Task: estimate the DFT-PBE result for CuPt-ordered Ga$_{0.5}$Al$_{0.5}$As (+1% equibiaxial strain in (0001)).
Answer: unit-cell edge length a 4.101 Å, c 19.79 Å, theoretical density 4.262 g cm⁻³, mean NN distance 2.489 Å, smallest first-neighbour distance of arsenic 2.484 Å and distance from arsenic to the furthest atom in its first coordination sphere 2.507 Å

Task: estimate the DFT-PBEsol result for Ni$_{3}$Al$_{4}$ (space group C2/m, no. 12).
Answer: unit-cell edge length a 11.29 Å, cell length b 3.842 Å, c 4.752 Å, theoretical density 4.804 g cm⁻³, mean NN distance 2.393 Å and β angle of the conventional unit cell 107.8 °

Task: estimate the DFT-PBEsol result for CoNi$_{3}$Ge$_{2}$Si$_{2}$ (space group Pm, no. 6) (+0.5% equibiaxial strain in (001)).
Answer: unit-cell edge length a 5.318 Å, cell length b 3.275 Å, c 5.694 Å, theoretical density 7.308 g cm⁻³, mean NN distance 2.291 Å and smallest first-neighbour distance of germanium 2.320 Å

Task: estimate the PBE+U result for Ba$_{4}$NiNbO$_{8}$ (space group Cmmm, no. 65).
Answer: unit-cell edge length a 5.806 Å, cell length b 13.29 Å and c 5.792 Å

Q: What does DFT-PBEsol give for Cu$_{4}$TiS$_{4}$ (space group I-42m, no. 121) (under 10 GPa)?
A: The unit-cell edge length a is 5.214 Å, the c is 10.14 Å, the theoretical density is 5.184 g cm⁻³, the mean NN distance is 2.205 Å, the smallest first-neighbour distance of sulfur is 2.182 Å and the distance from sulfur to the furthest atom in its first coordination sphere is 2.264 Å.

Task: estimate the DFT-r2SCAN result for ordered TaW$_{0.25}$Mo$_{0.75}$N$_{2}$ (space group C2/m, no. 12).
Answer: unit-cell edge length a 11.58 Å, cell length b 5.837 Å, c 4.932 Å, theoretical density 13.03 g cm⁻³, mean NN distance 2.194 Å and β angle of the conventional unit cell 90.04 °

Task: estimate the DFT-r2SCAN result for VMo2NbO8 (space group Pmmm) (at 3 GPa) (remark: doubtful).
Answer: unit-cell edge length a 2.785 Å, cell length b 6.776 Å, c 6.851 Å, theoretical density 5.955 g cm⁻³, mean NN distance 1.958 Å and smallest first-neighbour distance of vanadium 1.950 Å

Task: estimate the DFT-r2SCAN result for Ba$_{3}$ZrTi$_{2}$O$_{9}$ (space group Pmm2, no. 25) (+2.4% equibiaxial strain in (001)).
Answer: unit-cell edge length a 4.175 Å, cell length b 12.39 Å, c 4.081 Å, theoretical density 5.843 g cm⁻³, mean NN distance 2.142 Å and smallest first-neighbour distance of zirconium 2.034 Å

Experiment gives unstrained Ca4Sb2O (I4/mmm) a = 4.677, c = 16.342 Å (diffraction).
Task: estimate the DFT-PBEsol result for anti-K2NiF4-type Ca$_{4}$Sb$_{2}$O (-0.8% equibiaxial strain in (001)).
Answer: unit-cell edge length a 4.612 Å, c 16.22 Å, theoretical density 4.043 g cm⁻³, mean NN distance 2.658 Å, smallest first-neighbour distance of antimony 3.161 Å and distance from antimony to the furthest atom in its first coordination sphere 3.288 Å

In the lab, TiO2 (phase not stated) shows a density of 4.25 g/cm³ (theoretical density).
Q: What does DFT-PBE give for TiO$_{2}$ (titania) (space group Pnma, no. 62)?
A: The unit-cell edge length a is 5.982 Å, the cell length b is 3.772 Å, the c is 9.066 Å, the theoretical density is 2.593 g cm⁻³, the mean NN distance is 1.843 Å and the smallest first-neighbour distance of titanium is 1.788 Å.

Task: estimate the DFT-PBE result for Ga$_{2}$Al$_{2}$N$_{3}$P (space group Cm, no. 8) (uniaxial [010] strain of +2.4%).
Answer: unit-cell edge length a 12.26 Å, cell length b 3.437 Å, c 5.754 Å, theoretical density 4.073 g cm⁻³, mean NN distance 1.995 Å and smallest first-neighbour distance of gallium 2.011 Å

Task: estimate the DFT-PBEsol result for PbHgSSe (space group Pmm2, no. 25) (under 4.5 GPa).
Answer: unit-cell edge length a 4.054 Å, cell length b 5.577 Å, c 4.054 Å, theoretical density 9.398 g cm⁻³, mean NN distance 2.789 Å and smallest first-neighbour distance of lead 2.789 Å

Q: What does DFT-r2SCAN give for ordered Zr$_{0.25}$Ti$_{0.75}$Si (space group Pm, no. 6)?
A: The unit-cell edge length a is 5.085 Å, the cell length b is 3.676 Å, the c is 6.651 Å, the theoretical density is 4.638 g cm⁻³, the mean NN distance is 2.507 Å and the β angle of the conventional unit cell is 90.64 °.

Q: What does DFT-PBEsol give for RuMnO$_{4}$ (space group Pmmm, no. 47) (-3% equibiaxial strain in (001))?
A: The unit-cell edge length a is 2.885 Å, the cell length b is 6.074 Å, the c is 6.397 Å, the theoretical density is 6.516 g cm⁻³, the mean NN distance is 1.862 Å and the smallest first-neighbour distance of ruthenium is 1.878 Å.

Q: What does DFT-PBEsol give for Mo2Si5C7 (space group R3m) (at 2 GPa)?
A: The unit-cell edge length a is 3.082 Å, the c is 55.51 Å, the theoretical density is 4.543 g cm⁻³, the mean NN distance is 1.904 Å, the smallest first-neighbour distance of silicon is 1.880 Å and the distance from silicon to the furthest atom in its first coordination sphere is 1.907 Å.

Q: What does DFT-PBE give for Si5GeN8 (space group Cc)?
A: The unit-cell edge length a is 7.865 Å, the cell length b is 13.67 Å, the c is 5.719 Å, the theoretical density is 3.512 g cm⁻³, the mean NN distance is 1.747 Å and the β angle of the conventional unit cell is 90.62 °.

Q: What does DFT-PBEsol give for Ga$_{2}$S$_{2}$Te (space group I4$_{1}$md, no. 109)?
A: The unit-cell edge length a is 7.081 Å and the theoretical density is 4.317 g cm⁻³.

Q: What does DFT-PBEsol give for TiNbN$_{2}$ (space group C2/m, no. 12)?
A: The unit-cell edge length a is 13.23 Å, the cell length b is 3.023 Å, the c is 6.104 Å, the theoretical density is 7.072 g cm⁻³, the mean NN distance is 2.109 Å and the β angle of the conventional unit cell is 103.2 °.

Q: What does DFT-PBEsol give for ordered Ba$_{0.5}$Sr$_{0.5}$TiO$_{3}$ (space group Pmm2, no. 25) (under 3 GPa)?
A: The unit-cell edge length a is 3.911 Å, the cell length b is 7.818 Å, the c is 3.925 Å, the theoretical density is 5.764 g cm⁻³, the mean NN distance is 2.083 Å and the smallest first-neighbour distance of barium is 2.749 Å.

Task: estimate the PBE+D3(BJ) result for MoSeTe (space group P-6m2, no. 187) (uniaxial [1-100] strain of +0.75%).
Answer: unit-cell edge length a 3.396 Å, c 13.16 Å, theoretical density 7.679 g cm⁻³, mean NN distance 2.621 Å, smallest first-neighbour distance of selenium 2.549 Å and distance from selenium to the furthest atom in its first coordination sphere 2.555 Å

Q: What does DFT-PBE give for ordered InP$_{0.8}$As$_{0.2}$ (space group I-4m2, no. 119) (-0.75% equibiaxial strain in (001))?
A: The unit-cell edge length a is 4.217 Å, the c is 30.21 Å, the theoretical density is 4.778 g cm⁻³, the mean NN distance is 2.587 Å, the smallest first-neighbour distance of indium is 2.580 Å and the distance from indium to the furthest atom in its first coordination sphere is 2.645 Å.

Task: estimate the PBE+U result for V2MnO3F3 (space group Pmn21).
Answer: unit-cell edge length a 9.350 Å, cell length b 4.726 Å and c 4.795 Å

Task: estimate the DFT-PBEsol result for Na$_{2}$Li$_{2}$OTe (space group R-3m, no. 166).
Answer: unit-cell edge length a 4.461 Å, c 21.12 Å, theoretical density 2.785 g cm⁻³ and mean NN distance 2.466 Å

Q: What does DFT-PBE give for CrRh$_{3}$Pb$_{3}$Sn$_{2}$ (space group Fmmm, no. 69)?
A: The unit-cell edge length a is 5.820 Å, the cell length b is 9.741 Å and the c is 26.85 Å.

Q: What does DFT-PBEsol give for Sr2TiN2Br2 (space group I4/mmm)?
A: The unit-cell edge length a is 4.108 Å, the c is 16.22 Å, the theoretical density is 4.986 g cm⁻³, the mean NN distance is 2.429 Å, the smallest first-neighbour distance of nitrogen is 2.054 Å and the distance from nitrogen to the furthest atom in its first coordination sphere is 2.054 Å.

Q: What does DFT-PBE give for TmCr4Al8 (space group I4/mmm)?
A: The unit-cell edge length a is 8.900 Å and the c is 5.049 Å.

Experimentally, Hg2SnSe4 (I-4) has a = 5.779 Å (thiogallate (defect chalcopyrite)) and a density of 7.03 g/cm³ (thiogallate (defect chalcopyrite), directly measured density).
Q: What does DFT (LDA) give for Hg$_{2}$SnSe$_{4}$ (space group I-4, no. 82)?
A: The unit-cell edge length a is 5.718 Å, the c is 11.38 Å, the theoretical density is 7.461 g cm⁻³ and the mean NN distance is 2.575 Å.

Task: estimate the PBE+U result for Cd$_{4}$Mn$_{2}$O$_{7}$ (space group Cmce, no. 64).
Answer: unit-cell edge length a 12.14 Å, cell length b 5.570 Å and c 9.933 Å

In experiments on unstrained CuS (P63/mmc), the density is 4.6 g/cm³ (288 to 298 K).
Task: estimate the DFT-r2SCAN result for CuS (cupric sulfide) (space group P4$_{2}$/mmc, no. 131) (uniaxial [110] strain of +3%).
Answer: unit-cell edge length a 3.444 Å, c 6.017 Å, theoretical density 4.456 g cm⁻³, mean NN distance 2.287 Å, smallest first-neighbour distance of sulfur 2.287 Å and distance from sulfur to the furthest atom in its first coordination sphere 2.287 Å

Task: estimate the DFT-PBE result for MgZn$_{5}$O$_{6}$ (space group R3, no. 146) (under 6 GPa).
Answer: unit-cell edge length a 5.608 Å, c 15.59 Å, theoretical density 5.245 g cm⁻³, mean NN distance 1.965 Å, smallest first-neighbour distance of zinc 1.970 Å and distance from zinc to the furthest atom in its first coordination sphere 1.990 Å

Task: estimate the DFT-PBEsol result for Cu$_{2}$ZnSnO$_{4}$ (space group P-3m1, no. 164) (-1.5% equibiaxial strain in (0001)).
Answer: unit-cell edge length a 3.184 Å, c 11.60 Å, theoretical density 6.114 g cm⁻³, mean NN distance 1.894 Å, smallest first-neighbour distance of zinc 2.092 Å and distance from zinc to the furthest atom in its first coordination sphere 2.092 Å

Q: What does DFT-PBEsol give for a two-dimensional crystal of BiSbSTe$_{2}$?
A: The unit-cell edge length a is 4.156 Å, the mean NN distance is 2.908 Å and the geometric thickness (center to center of the outermost atoms) is 7.183 Å.